CrPd5As [No. 123] | GGA-PBEsol (remark: not the ground state) | near-Fermi-level density of states (DOS, window half-width ≈ 0.2 eV) 0.814 states/eV per atom | electron spin polarization in an energy window around EF 82.35 % | largest local spin magnetic moment μ_spin 3.107 Bohr magnetons | K_MCA (> 0 for an easy axis) 0.049 MJ/m³ | orbital magnetic moment μL of the most magnetic species 0.017 Bohr magnetons
KLiSn4Br10 [No. 97] | optB88-vdW | average volume per atom 31.2 Å³/atom
Ba2SrHf3O9 [No. 65] | PBE0 | theoretical VBM–CBM gap 5.95 eV
ordered Hg0.6Cd0.4Te [No. 166] | r²SCAN | unit-cell parameter a 4.300 angstrom | lattice parameter c 53.12 angstrom | density 8.577 g/cm³ | mean NN distance 3.037 angstrom
In5Al2Sb7 [No. 119] | HSE | theoretical smallest direct gap 0.696 eV
Mo2CrRuN4 [P3m1], P3m1 order with 4% unlike pairs | HSE (remark: doubtful: it includes the strain energy of another functional's geometry) | ΔEf 0.01 eV per atom
InSb [P42/mnm] | HSE | theoretical smallest direct gap 0.350 eV [experiment: InSb (sphalerite, F-43m): band gap 0.18 eV (at Γ)]
Mo3ReS6Te2 [No. 8] | r2SCAN+D3(BJ) | unit-cell parameter a 26.54 angstrom | b-axis lattice constant 3.229 angstrom | lattice parameter c 5.641 angstrom | density 6.433 g/cm³ | mean NN distance 2.443 angstrom | lattice parameter β (conventional cell) 100.2 degrees
α-CsPbCl3 | MACE-MPA-0 (machine-learned potential) | average volume per atom 38.1 Å³/atom [experiment: volume 35.22 Å³/atom (diffraction)]
Co2Ni3Si10 [No. 71], biaxial ε∥ = +2.4%, (001) plane | GFN1-xTB (tight binding) | energy relative to the unstrained structure 7.052 meV/atom | half-trace of the in-plane stress tensor (compression negative) 3.155 GPa
HfNb2CrC4 [No. 12] | MACE-MPA-0 (machine-learned potential) | lowest zone-center optical phonon frequency (negative if imaginary) -65.41 cm-1
wurtzite-derived Mg2SbN3 [Cmc21] | GW (G0W0@PBEsol) | theoretical VBM–CBM gap 2.65 eV
TiCrIrZn [F-43m] | WC | near-Fermi-level density of states (DOS, window half-width ≈ 0.2 eV) 0.263 states/eV per atom | Fermi-surface average of vF 2.242 10⁵ m/s | electron spin polarization in an energy window around EF -69.18 % | largest local spin magnetic moment μ_spin 2.627 Bohr magnetons | magneto-crystalline anisotropy energy per atom (positive values indicate an easy axis) 0.000 meV/atom | K_MCA (> 0 for an easy axis) 0.000 MJ/m³
Sr4RhAg3 [No. 166], cell parameters taken from Ca4RhAg3 | GGA-PBEsol | bulk elastic modulus 74 GPa
PdPtGe2S6 [No. 8] | rev-vdW-DF2 | ΔEf -0.44 eV per atom
Sc2FeIn [No. 123] | AM05 | near-Fermi-level density of states (DOS, window half-width ≈ 0.2 eV) 0.408 states/eV per atom | Fermi-surface average of vF 4.325 10⁵ m/s
Ca5Au4Cd [No. 123] | SevenNet-0 (machine-learned potential) (remark: without LO-TO splitting) | highest Γ-point phonon frequency 165 cm-1
Hf2Cu2AlSiAs2 [P-4m2] | HISS | average volume per atom 16.1 Å³/atom
Ca3Ga2O6 [No. 139], ε_[100] = +2%, uniaxial | SCAN | average volume per atom 12.3 Å³/atom
MgV2B6 [No. 191] | LDA | near-Fermi-level density of states (DOS, window half-width ≈ 0.2 eV) 0.250 states/eV per atom
Pt5Se6Te4 [P-3m1], +1.5% uniaxial strain along [1-100] | r2SCAN+D3(BJ) | ⟨ε⊥⟩ -0.682 %
Ba2FeTaO6 [No. 123], ordering with P4/mmm symmetry, 67% of pairs unlike | HSE (remark: not the ground state) | magnetic moment 0.50 μB/atom
Ga5Al2Sb7 [No. 119] | r²SCAN | theoretical smallest direct gap 0.727 eV
Ba2AgSbO6 [No. 87] | GGA-PBEsol (remark: doubtful) | electron effective mass 1.94 m₀